Task: estimate the PBEsol result for AlBaGe in No. 187.
Answer: minimum optical phonon frequency ω_min at the Γ point (imaginary modes negative) 44.70 cm-1

Q: What does r2SCAN give for LiVOS in P3m1 (remark: doubtful)?
A: The DOS within ~0.2 eV of EF is 0.291 states/eV per atom.

Q: What does PET-OMat-S (machine-learned potential) give for C6Ta5Zr in No. 164 (-3% biaxial strain in the (0001) plane)?
A: The E(ε) − E(0) is 36.80 meV/atom and the average in-plane stress (σxx + σyy)/2 (tensile > 0) is -18.01 GPa.

When unstrained SiC (R3m) is measured, the volume is 10.35 Å³/atom (diffraction).
Task: estimate the GFN1-xTB (tight binding) result for silicon carbide (SiC) in No. 156 (-3% biaxial strain in the (10-10) plane).
Answer: cell volume per atom 10.8 Å³ per atom

In experiments on CoSi2 (Fm-3m), the C44 is 84 GPa (single crystal, 298 K, ultrasonic) and the Debye temperature is 520 K (calorimetric, low-temperature specific heat).
Task: estimate the LDA result for CaF2-type cobalt disilicide.
Answer: elastic modulus C44 96.89 GPa, ν (Hill average) 0.328, longitudinal sound velocity vl (polycrystalline) 7.648 km s⁻¹, vt (polycrystal) 3.871 km s⁻¹ and Debye temperature from elastic constants 559.4 K

Q: What does PET-MAD-S 1.6 (machine-learned potential) give for InW3 in No. 225?
A: The cell volume per atom is 16.9 Å³ per atom.

Q: What does PBE give for cubic potassium hexafluorosilicate in No. 225?
A: The low-frequency dielectric constant is 6.4.

Q: What does PBE give for a two-dimensional (2D) nanosheet of ordered TiS0.5Se1.5?
A: The average nearest-neighbour interatomic distance is 2.502 angstrom, the out-of-plane distance between the outermost atoms is 3.190 angstrom, the unit-cell parameter a is 3.508 angstrom, the length of lattice vector b is 12.14 angstrom and the mean distance d_avg of the 6 nearest atoms from the Ti site is 2.530 angstrom.